DFT results

DFT (PBE) predicts that Al₂CoLi₂ in I4/mmm, #139 has an average volume per atom of 14.5 Å³/atom.

DFT (PBE) gives Li8Cu3Sb4 in P-43m an average volume per atom of 16.8 Å³/atom.

r2SCAN+U gives cesium hexachlorocerate(IV) (Cs₂CeCl₆) in Fm3̄m, #225 an average volume per atom of 34.1 Å³/atom. As measured, Cs2CeCl6 (P-3m1) has a volume of 32.48 Å³/atom (diffraction).

DFT (PBE) predicts that TaNa₃Te₄ in P4̄3m, #215 has an average volume per atom of 55.2 Å³/atom.

r2SCAN meta-GGA predicts that BiPbPd₂ in Cm, #8 has an average volume per atom of 21.2 Å³/atom.

DFT (PBE) predicts that VKCl₃ in P6₃/mmc, #194 has an average volume per atom of 25.5 Å³/atom.

r2SCAN meta-GGA gives VLa₂LiO₆ in R3̄, #148 an average volume per atom of 11.6 Å³/atom.

HSE06 hybrid DFT gives ZnLaSbO in P4/nmm, #129 an average volume per atom of 21.5 Å³/atom.

r2SCAN+U gives OsNi₂Ba₃O₉ in R3m, #160 an average volume per atom of 13.6 Å³/atom.

DFT (PBE) gives gadolinium oxyfluoride (GdOF) in Pnma, #62 an average volume per atom of 13.3 Å³/atom.

r2SCAN meta-GGA predicts that LiFeC₂O₆ in R3̄, #148 has an average volume per atom of 9.2 Å³/atom.

r2SCAN meta-GGA predicts that Mn₂CrK₃P₃ in Pmmn, #59 has an average volume per atom of 22.7 Å³/atom.